{"compound": "MgHgS2", "space_group": "Cm", "method": "DFT (r2SCAN)", "remark": "without LO-TO splitting", "highest optical phonon frequency at Γ [cm-1]": 348}
{"compound": "InGa3Te3S", "space_group": "P3m1", "system": "(0001) plane strained biaxially by -1%", "method": "PET-OMAD-S+D3(BJ) (machine-learned potential)", "remark": "without LO-TO splitting", "highest optical phonon frequency at Γ [cm-1]": 293}
{"compound": "BaPdZn2", "space_group": "R-3m", "system": "+3.6% biaxial strain in the (0001) plane", "method": "PET-OMAD-S (machine-learned potential)", "remark": "without LO-TO splitting", "highest optical phonon frequency at Γ [cm-1]": 146}
{"compound": "BiSI", "space_group": "P3m1", "method": "HSE06+D3", "remark": "without LO-TO splitting", "highest optical phonon frequency at Γ [cm-1]": 243, "measured": "BiSI (orthorhombic paraelectric, Pnma): highest zone-centre phonon = 285 cm⁻¹ (film, Raman)"}
{"compound": "Zr4V3CrGe4", "space_group": "C2/m", "method": "DFT-PBEsol", "remark": "without LO-TO splitting", "highest optical phonon frequency at Γ [cm-1]": 311}
{"compound": "10H-SiC", "space_group": "P3m1", "system": "-1% [0001] uniaxial strain", "method": "DFT (r2SCAN)", "remark": "without LO-TO splitting", "highest optical phonon frequency at Γ [cm-1]": 981, "measured": "unstrained SiC (3C (zinc blende), F-43m): highest zone-centre phonon = 797.5 cm⁻¹ (292 K, FTIR reflectance)"}
{"compound": "chalcopyrite CuGaSe2", "space_group": "I-42d", "system": "+0.5% biaxial strain in the (100) plane", "method": "DFT-PBEsol", "remark": "without LO-TO splitting", "highest optical phonon frequency at Γ [cm-1]": 243, "measured": "unstrained CuGaSe2 (I-42d): highest zone-centre phonon = 257 cm⁻¹ (polarised infrared reflectivity)"}
{"compound": "Ra2MgCaSe4", "space_group": "P2/m", "method": "DFT-PBEsol", "remark": "without LO-TO splitting", "highest optical phonon frequency at Γ [cm-1]": 212}
{"compound": "NaMg2AlS4", "space_group": "I-42m", "method": "hybrid DFT (HSE06)", "remark": "without LO-TO splitting", "highest optical phonon frequency at Γ [cm-1]": 440}
{"compound": "Cs2SeI4", "space_group": "I4/mmm", "system": "+2.4% biaxial strain in the (001) plane, other dimensions held", "method": "hybrid DFT (HSE06)", "remark": "without LO-TO splitting", "highest optical phonon frequency at Γ [cm-1]": 136}
{"compound": "GaBr2I", "space_group": "C2/m", "system": "under an applied pressure of 4 GPa", "method": "rVV10", "remark": "without LO-TO splitting", "highest optical phonon frequency at Γ [cm-1]": 296}
{"compound": "TiTa2Al2", "space_group": "P4/mbm", "method": "MACE-MPA-0 (machine-learned potential)", "remark": "without LO-TO splitting", "highest optical phonon frequency at Γ [cm-1]": 422}
{"compound": "AgZnInS3", "space_group": "Cm", "method": "hybrid DFT (HSE06)", "remark": "without LO-TO splitting", "highest optical phonon frequency at Γ [cm-1]": 351}
{"compound": "InTaO4", "space_group": "I4_1/a", "method": "MACE-MPA-0+D3(BJ) (machine-learned potential)", "remark": "without LO-TO splitting", "highest optical phonon frequency at Γ [cm-1]": 766, "measured": "InTaO4 (P2/c): highest zone-centre phonon = 829 cm⁻¹ (powder, Raman scattering)"}
{"compound": "La3LuCu4O4", "space_group": "I4mm", "method": "DFT-PBEsol", "remark": "without LO-TO splitting", "highest optical phonon frequency at Γ [cm-1]": 586}
{"compound": "ZnAl2Se4", "space_group": "I-42m", "system": "(110) plane strained biaxially by -1%", "method": "hybrid DFT (HSE06)", "remark": "without LO-TO splitting", "highest optical phonon frequency at Γ [cm-1]": 416}
{"compound": "Sr2FeO2F2", "space_group": "I4/mmm", "system": "uniaxial strain ∥ [110]: -3.6%, transverse dimensions constant", "method": "PET-OMat-S (machine-learned potential)", "remark": "without LO-TO splitting", "highest optical phonon frequency at Γ [cm-1]": 547}
{"compound": "ZrAlSe", "space_group": "P4/nmm", "method": "MACE-MPA-0 (machine-learned potential)", "remark": "without LO-TO splitting", "highest optical phonon frequency at Γ [cm-1]": 309}
{"compound": "SrCaSb4", "space_group": "P-1", "system": "(001) plane strained biaxially by +0.5%", "method": "PET-OMat-S (machine-learned potential)", "remark": "without LO-TO splitting", "highest optical phonon frequency at Γ [cm-1]": 156}
{"compound": "VO", "space_group": "P4/nmm", "system": "+0.75% shear strain between [100] and [001]", "method": "DFT (r2SCAN)", "remark": "without LO-TO splitting", "highest optical phonon frequency at Γ [cm-1]": 501}
{"compound": "zincblende CoN", "method": "HISS", "remark": "without LO-TO splitting", "highest optical phonon frequency at Γ [cm-1]": 702}
{"compound": "delta′-NbN", "system": "(11-20) plane strained biaxially by +0.5%", "method": "PET-OMat-S (machine-learned potential)", "remark": "without LO-TO splitting", "highest optical phonon frequency at Γ [cm-1]": 636}
{"compound": "Cd3ZnSTe3", "space_group": "R3m", "method": "Stillinger-Weber (force field)", "remark": "without LO-TO splitting", "highest optical phonon frequency at Γ [cm-1]": 341}
{"compound": "2H-CuAlO2", "system": "+1.6% biaxial strain parallel to (10-10), zero out-of-plane strain", "method": "rigid-ion Morse (force field)", "remark": "without LO-TO splitting", "highest optical phonon frequency at Γ [cm-1]": 902, "measured": "unstrained CuAlO2 (rhombohedral delafossite, R-3m): highest zone-centre phonon = 767.2 cm⁻¹ (Raman spectroscopy)"}
{"compound": "Al2BP3", "space_group": "P3m1", "method": "DFT (r2SCAN)", "remark": "without LO-TO splitting", "highest optical phonon frequency at Γ [cm-1]": 712}
{"compound": "BiInF4", "space_group": "C2/c", "system": "keeping the LuInF4 lattice", "method": "hybrid DFT (HSE06)", "remark": "without LO-TO splitting", "highest optical phonon frequency at Γ [cm-1]": 490}
{"compound": "Sc2MoAl2Ga", "space_group": "C2/m", "system": "[010], [100] shear strain component = +1.8%", "method": "PET-OMAD-S (machine-learned potential)", "remark": "without LO-TO splitting", "highest optical phonon frequency at Γ [cm-1]": 422}
{"compound": "AgMg2AlTe4", "space_group": "I-42m", "system": "under an applied pressure of 1.5 GPa", "method": "hybrid DFT (HSE06)", "remark": "without LO-TO splitting", "highest optical phonon frequency at Γ [cm-1]": 322}
{"compound": "Sc2AgGa3", "space_group": "Pmm2", "system": "under an applied pressure of 8 GPa", "method": "DFT-PBEsol", "remark": "without LO-TO splitting", "highest optical phonon frequency at Γ [cm-1]": 281}
{"compound": "SrAu4P2", "space_group": "R-3m", "method": "PET-OMat-S (machine-learned potential)", "remark": "without LO-TO splitting", "highest optical phonon frequency at Γ [cm-1]": 208}
{"compound": "LaZn4Si3", "space_group": "P4/mmm", "method": "PET-OMat-S (machine-learned potential)", "remark": "without LO-TO splitting", "highest optical phonon frequency at Γ [cm-1]": 422}
{"compound": "CsK4CuO2S", "space_group": "P4/mmm", "method": "DFT-PBEsol", "remark": "without LO-TO splitting", "highest optical phonon frequency at Γ [cm-1]": 633}